Calculated properties

Calculations on LiBi in P4/mmm with PET-MAD-S 1.6 (machine-learned potential) yield a volume of 23.8 Å³/atom.
With DFT-PBEsol, we obtain for Mn2Al5Ga in Pnnm a volume of 15.9 Å³/atom.
With PET-OMat-S (machine-learned potential), we obtain for Au₂Cu₃In in P6̄2m a volume of 15.8 Å³/atom.
Calculations on Y2Ag2Mg2Ga in Cm with r2SCAN+D3(BJ)-ATM+SOC yield a volume of 21.6 Å³/atom.
Calculations on CaZnGe in P6₃/mmc with DFT (r2SCAN) yield a volume of 21.6 Å³/atom.
Calculations on Y₂Sc₆Sb₃As₅ in Imm2 with SevenNet-l3i5 (machine-learned potential) yield a volume of 23.7 Å³/atom.
Calculations on Heusler HfNi₂Sn with DFT (r2SCAN) yield a volume of 15.1 Å³/atom. In the lab, HfNi2Sn (Fm-3m) shows a volume of 15.19 Å³/atom (diffraction).
With MACE-MPA-0 (machine-learned potential), we obtain for La₃Cu₄P₄O₂ in I4/mmm a volume of 16.7 Å³/atom.
With DFT-PBEsol, we obtain for BaInP in P4/nmm a volume of 31.7 Å³/atom.
With DFT (r2SCAN), we obtain for TiRh2Pd in P4/mmm a volume of 14.2 Å³/atom.
With rev-vdW-DF2, we obtain for Ni5SnSe2 in Fmmm a volume of 15.4 Å³/atom.
With DFT-PBEsol, we obtain for Y₄Hf₂ZrO₁₂ in P1 a volume of 12.9 Å³/atom.
Calculations on Lu₅ScIn₂O in I4mm with MACE-MPA-0 (machine-learned potential) yield a volume of 23.1 Å³/atom.
Calculations on WHf₂S₆ in P3̄1m with PET-OMat-S (machine-learned potential) yield a volume of 20.5 Å³/atom.
Calculations on Ti₂MoRh in Fm3̄m with PET-OMat-S (machine-learned potential) yield a volume of 15.2 Å³/atom.
Calculations on TiTa2W2Mo4 in C2/m with DFT-PBEsol yield a volume of 15.8 Å³/atom.